crystal; symmetry; system; functional; computed band gap [eV]; experiment
ZrCoZn; Cmcm, No. 63; +1.6% uniaxial strain along [001]; HISS; 0.00; -
B₃AlP₃Sb; Cm, No. 8; -; r2SCAN meta-GGA; 0.49; -
RbCaH₂F; P4/mmm, No. 123; +1.6% uniaxial strain along [100]; N12; 3.06; -
Y₂Sc₄In₂PN; I4/mmm, No. 139; -; HSE06 hybrid DFT; 0.00; -
Sn6Si3Ge; R3m; at 6 GPa; HSE06 hybrid DFT; 0.33; -
Cd3SnS4; I-42m; -; DFT-LDA; 1.22; -
TaRuNiAl; F-43m, No. 216; -; HISS; 0.00; -
TlInSeCl₆; I-4, No. 82; -1.6% uniaxial strain along [001]; GW (G₀W₀@r2SCAN); 3.69; -
ordered Mg₀.₅Cd₀.₂₅Zn₀.₂₅Se; Amm2, No. 38; -; HSE06 hybrid DFT; 2.57; -
fluorite-type SrCl2; Fm-3m; -; HSE03; 6.35; band gap 7.5 eV (Cl K and L2)
Ta₂PtAl₃; P6₃/mmc, No. 194; on the lattice of Ta2NiAl3; HSE06 hybrid DFT; 0.00; -
RbK₂ScCl₆; R-3, No. 148; +0.5% uniaxial strain along [11-20]; r2SCAN meta-GGA; 4.64; -
BaPdGe3; I4mm; -1% uniaxial strain along [110]; HISS; 0.00; -
B₂AsP; R3m, No. 160; 4 + 4 superlattice; r2SCAN0; 2.41; -
LaZn2HgSi; I4mm; -; HSE06 hybrid DFT; 0.00; -
W₂IrPt; Cmmm, No. 65; -; HSE06 hybrid DFT; 0.00; -
K₃InI₄; I4/mmm, No. 139; +3% uniaxial strain along [100], other dimensions held; r2SCAN meta-GGA; 2.62; -
EuIrCuZn; R3m, No. 160; -; HSE06 hybrid DFT; 0.00; -
Rb₂AgAlI₆; Fm-3m, No. 225; -; rSCAN; 0.34; -
Ca₂Rh₃Ni; R-3m, No. 166; +2% uniaxial strain along [1-100]; HSE06 hybrid DFT; 0.00; -
ordered Ga₀.₇₅Al₀.₂₅P₀.₂₅Sb₀.₇₅; Cm, No. 8; -2% biaxial strain in the (010) plane; B1WC; 0.65; -
Ba₂GeS₄; Ama2, No. 40; on the lattice of Ba2SiS4; DFT (PBEsol); 2.42; -
CsPbGaCl₆; P312, No. 149; -; DD-r2SCANH; 6.40; -
SnPtSe4; Imma; -; GW (G₀W₀@r2SCAN); 1.08; -